First-principles data

Task: estimate the DFT-PBEsol result for Pt3Fe (C2/m) (remark: not the ground state).
Answer: density of states within about 0.2 eV of the Fermi level 1.088 states/eV per atom, mean Fermi velocity 3.406 10⁵ m/s, spin polarisation near the Fermi level -22.92 % and largest spin moment on one atom 3.038 μB
In experiments on Pt3Fe (Pm-3m), the ordered moment is 3.3 μB (for Fe, neutron diffraction).

Task: estimate the SCAN result for Pt (Fm-3m).
Answer: density of states within about 0.2 eV of the Fermi level 1.604 states/eV per atom and mean Fermi velocity 4.550 10⁵ m/s

Q: What does PW91+SOC give for β-TiPt (at 6 GPa)?
A: The density of states within about 0.2 eV of the Fermi level is 1.418 states/eV per atom and the mean Fermi velocity is 3.624 10⁵ m/s.

Task: estimate the PBE+D3(BJ) result for TaWS₄ (P-6m2).
Answer: density of states within about 0.2 eV of the Fermi level 0.385 states/eV per atom